Calculated properties

optB86b-vdW gives a gallium dopant on a germanium site (Ga_Ge) (4-fold site) in Ca2Pd4SnGe3 (calcium palladium tin germanide) [#21] (1 in 9) a density of states within about 0.4 eV of the Fermi level of 0.471 states/eV per atom.
DFT (r2SCAN) gives a neutral niobium-on-titanium antisite defect (Nb_Ti) (site 2 of 2) in Zr2Ti2NbN5 (zirconium titanium niobium nitride) [#160] (40-atom cell) a mean outward shift of the defect site's first shell of neighbours of 0.041 Å.
DFT (PBEsol) predicts that Cu substituting for Hg in Cd3HgS3Se [Cm] (1 in 4) has a calculated widest gap near the Fermi level of 0.363 eV and a calculated gap between filled and empty levels of 0.000 eV.
r²SCAN+SOC gives a (0 0 1) slab of BaPdZn2 intermetallic [#63] (11.3 Å film) a density of states within about 0.2 eV of the Fermi level of 0.463 states/eV per atom.
DFT (PBEsol) predicts that BaAu4Bi intermetallic [#216] has a formation energy of -0.40 eV per atom.
SevenNet-l3i5 (machine-learned potential) predicts that TaNb4CN4 [#107] has a bulk modulus of 283 GPa.
r²SCAN+D3(BJ) predicts that VSnS2Se2 [#10] has a volume of 21.9 Å³ per atom.
PET-OMAD-S (machine-learned potential) predicts that Se substituting for P (next to 1 Al and 3 In) in In3AlP2Sb2 [Pm] (1 in 8) has a substitution energy of -0.43 eV.
BEEF-vdW gives AgAuCu4Ga2Te8 [#44] (remark: doubtful: it includes the strain energy of another functional's geometry) a formation energy of -0.13 eV per atom.
DFT (r2SCAN) predicts that a cobalt dopant on a manganese site (Co_Mn) in MnF2 (manganese fluoride) [#60] (1 in 8) (remark: doubtful: two programs disagree under PBEsol) has a calculated widest gap near the Fermi level of 1.731 eV and a calculated gap between filled and empty levels of 1.731 eV. Measurements on undoped MnF2 (rutile, P42/mnm) find a band gap of 9.0 eV.
r²SCAN+D3(BJ) gives a (10-10) slab of Sc3Pd2Zn3 intermetallic [#189] (17.9 Å film) a surface energy of 1.92 J/m².
DFT (PBEsol) gives a silver dopant on a magnesium site (Ag_Mg) in MgHf2C (magnesium hafnium carbide) [#194] (1 in 8) a density of states within about 0.4 eV of the Fermi level of 0.651 states/eV per atom.
r²SCAN+rVV10 predicts that the (100) surface of AgTaO3 [P4/mbm] (5.5 Å film) has a calculated smallest direct gap of 2.856 eV.
DFT (LDA) gives a gallium dopant on an aluminum site (Ga_Al) in D019 YAl3 [#194] (1 in 18) (remark: doubtful: it includes the strain energy of another functional's geometry) a substitution energy of -0.18 eV.
WC gives Zn substituting for Cu in Pt2AuCu [P63/mmc] (12.5% Zn) a density of states within about 0.4 eV of the Fermi level of 0.613 states/eV per atom.
DFT (r2SCAN) gives Nb5CoRu5Pt intermetallic [#44] (remark: doubtful: a missing or small moment may come from starting with too little spin, or none) a formation energy of -0.27 eV per atom.
vdW-DF-cx predicts that a (1 1 0) slab of Hf2Zr2TiN5 (hafnium zirconium titanium nitride) [#107] (4.5 Å film) has a work function of 2.23 eV.
LDA+U gives an iron dopant on a selenium site (Fe_Se) (site 1 of 2) in beta-SeO2 (6.25% Fe) a calculated widest gap near the Fermi level of 1.124 eV and a calculated gap between filled and empty levels of 1.124 eV.
DFT (PBEsol) gives CoAl7 intermetallic [#10] a density of states within about 0.4 eV of the Fermi level of 0.468 states/eV per atom.
DFT (r2SCAN) gives a (1 0 0) slab of LaRhSn2 intermetallic [#63] (9.0 Å film) a surface energy of 1.10 J/m².
TM gives a neutral P vacancy in Al2PAs [Pca21] (32-atom cell, from the pure elements) (remark: doubtful: it includes the strain energy of another functional's geometry) a formation energy of 3.12 eV.
PET-OMat-S (machine-learned potential) predicts that LaGd5PtMg2 intermetallic [#38] has a formation energy of -0.29 eV per atom.
PET-OMat-S (machine-learned potential) predicts that a cadmium dopant on a zinc site (Cd_Zn) (site 2 of 2) in MgZn3O4 (magnesium zinc oxide) [#65] (1 in 12) has a substitution energy of 1.15 eV.
HSEsol gives δ-Cr a density of states within about 0.4 eV of the Fermi level of 0.394 states/eV per atom.
SevenNet-0 (machine-learned potential) gives a tin dopant on an aluminum site (Sn_Al) (next to 4 Rh and 4 Ru) in Ru3RhAl4 intermetallic [#123] (1 in 16) a substitution energy of 1.23 eV.
hybrid DFT (HSE06) predicts that a neutral selenium-on-tellurium antisite defect (Se_Te) in MgZnSeTe [#160] (28-atom cell) has a calculated widest gap near the Fermi level of 1.607 eV and a calculated gap between filled and empty levels of 1.607 eV.
DFT (r2SCAN) predicts that CrCo5Ga4 intermetallic [#123] has a volume of 11.6 Å³ per atom.
optB88-vdW gives neutral boron at an interstitial site (B_i) in SrCo2N2 (strontium cobalt nitride) [#140] (30-atom cell) a calculated gap between filled and empty levels of 0.000 eV.
DFT (r2SCAN) gives a zinc dopant on a magnesium site (Zn_Mg) (site 1 of 2) in clinopyroxene MgGeO3 [#15] (1 in 8) a calculated widest gap near the Fermi level of 3.295 eV and a calculated gap between filled and empty levels of 3.295 eV. As measured, undoped MgGeO3 (Pbca) has an optical gap of 5.68 eV (polycrystal, 295 K, diffuse reflectance).
DFT (r2SCAN) gives a neutral Al-on-Fe antisite in MnFeAl2 [Cmcm] (32-atom cell) (remark: doubtful) a density of states within about 0.4 eV of the Fermi level of 0.532 states/eV per atom, a spin polarisation near the Fermi level of -38.94 %, a net spin moment of the cell of 34.63 μB and a largest spin moment on one atom of 3.400 μB.
r²SCAN+rVV10 predicts that a free-standing 2D crystal of PbO (lead oxide) [#186] (4 layers) has a mean distance to the nearest neighbour of 2.242 Å, a height between the outermost atoms of 21.21 Å and a mean spacing of the layers of 6.118 Å.
DFT (PBEsol) gives a (0 0 1) slab of SrSnS2 (strontium tin sulfide) [#11] (11.8 Å film) an electron affinity of 2.24 eV.